DFT results

With DFT-PBE, we obtain for Cd6SeS2Te3 (P31m, trigonal) a polycrystalline shear modulus in the Voigt-Reuss-Hill approximation of 13.85 GPa, a VRH Young's modulus of 37.40 GPa, a frequency of the highest optical mode at Γ in the computed cell of 245.2 cm^-1, a VRH Poisson's ratio of 0.350, an aggregate compressional wave velocity VP of 3.396 km/s and a shear sound speed (polycrystalline) of 1.630 km/s.

With MACE-MPA-0 (machine-learned potential), we obtain for MgO (magnesium oxide) (Fm-3m, cubic) a polycrystalline shear modulus in the Voigt-Reuss-Hill approximation of 114.3 GPa, a VRH Young's modulus of 272.7 GPa, an elastic stiffness coefficient c11 of 265.5 GPa, an elastic stiffness coefficient c12 of 88.88 GPa, an elastic stiffness coefficient c44 of 135.9 GPa and a VRH Poisson's ratio of 0.193. When MgO (Fm-3m) is measured, the shear modulus is 131 GPa (periclase, 298 K, isotropic aggregate (VRH)), the Young's modulus is 305 GPa (polycrystal, fully dense), the C11 is 286 GPa (single crystal, 298 K, adiabatic), the C12 is 93 GPa (cubic), the C44 is 155 GPa and the Poisson's ratio is 0.18 (295 K, Voigt-Reuss-Hill average of measured elastic constants).

With PET-MAD-S 1.6 (machine-learned potential), we obtain for V3Si4As2 (C222, orthorhombic) a polycrystalline shear modulus in the Voigt-Reuss-Hill approximation of 116.6 GPa and a VRH Young's modulus of 280.3 GPa.

With MACE-MPA-0 (machine-learned potential), we obtain for CaFe2PAs (I4mm) a polycrystalline shear modulus in the Voigt-Reuss-Hill approximation of 62.47 GPa, a VRH Young's modulus of 154.6 GPa, an elastic stiffness coefficient c11 of 217.9 GPa, an elastic stiffness coefficient c12 of 61.60 GPa, an elastic stiffness coefficient c13 of 64.09 GPa and an elastic stiffness coefficient c33 of 110.9 GPa.